Computed values

HfRhIn5 (space group P4/mmm); MS1; reflectance at 589 nm: 53.98 %; refractive index at 589 nm: 3.256; extinction coefficient at 589 nm: 3.192; refractive index at 193 nm: 0.982; extinction coefficient at 193 nm: 2.472
triclinic Zn4Cd2Se3S3 (space group P1, triclinic); M06-SX; theoretical smallest direct gap: 2.446 eV
SnC2N2Se2 (space group P-1); HLE16 (remark: doubtful); electron effective mass: 1.75 electron masses
cubic In2Si2O7 (indium disilicate) (space group Fd-3m, cubic), at 15 GPa; HSE; lattice constant a: 9.260 Å; density: 6.655 g/cm³; mean distance to the nearest neighbour: 1.831 Å; shortest distance from Si to its first shell of neighbours: 1.766 Å; longest distance from Si to its first shell of neighbours: 1.766 Å; change in volume: -4.966 %; vs observed: In2Si2O7 (C2/m) at ambient pressure: density 5112 kg/m³; In2Si2O7 (Fd-3m) at ambient pressure: a = 9.413 Å (powder, X-ray diffraction)
MnN2Se2 (space group P-3m1), +3% biaxial strain in the (0001) plane, other dimensions held; vdW-DF2; density of states within about 0.2 eV of the Fermi level: 0.197 states/eV per atom; spin polarisation near the Fermi level: -60.37 %; largest spin moment on one atom: 2.962 μB
monoclinic PtSn2NbTe7Se (space group Pm, monoclinic), -0.75% uniaxial strain along [001]; GGA-PBEsol; longest distance from Sn to its first shell of neighbours: 3.068 Å; mean transverse strain: 0.310 %
triclinic C4H10N4O2 (space group P-1, triclinic); DFT-LDA (remark: doubtful); electron effective mass: 2.10 electron masses
hexagonal cerium nickel boride (CeNi3B2) (space group P6/mmm, hexagonal); PET-OMat-S (machine-learned potential); volume: 11.5 Å³ per atom
trigonal Ga7InSe7S (space group P3m1, trigonal), +2% biaxial strain in the (0001) plane; rev-vdW-DF2; energy relative to the unstrained cell: 5.847 meV/atom; mean in-plane stress, positive in tension: 1.896 GPa
cubic Ta-Co compound TaCo (space group Pm-3m, cubic); r2SCAN+SOC (remark: not the ground state); magnetic moment: 0.92 μB per atom
cubic calcium yttrium oxide (CaY2O4) (space group Fd-3m, cubic), on the lattice of CaLa2O4; sX-LDA; theoretical band gap: 4.50 eV
monoclinic W-Cu-Al compound WCu2Al8 (space group C2/m, monoclinic); r²SCAN; density: 5.424 g/cm³; mean distance to the nearest neighbour: 2.618 Å; lattice constant a: 9.275 Å; lattice constant b: 3.612 Å; lattice constant c: 10.23 Å; β of the conventional cell: 109.7 °
monoclinic Pb2NiWO6 (lead nickel tungstate) (space group C2/m, monoclinic); HSE; largest spin moment on one atom: 1.750 μB
monoclinic Li-Mg-Ir-Zn compound Li3MgIr4Zn4 (space group Cm, monoclinic); HSE; density of states within about 0.4 eV of the Fermi level: 0.451 states/eV per atom
CaScSb2 (space group I4/mmm), +3.6% biaxial strain in the (001) plane; HSE; density of states within about 0.2 eV of the Fermi level: 0.566 states/eV per atom; energy relative to the unstrained cell: 20.14 meV/atom; mean in-plane stress, positive in tension: 2.943 GPa
cubic CS2 (carbon disulfide) (space group Pa-3, cubic); r2SCAN+D3(BJ); electron effective mass: 2.11 electron masses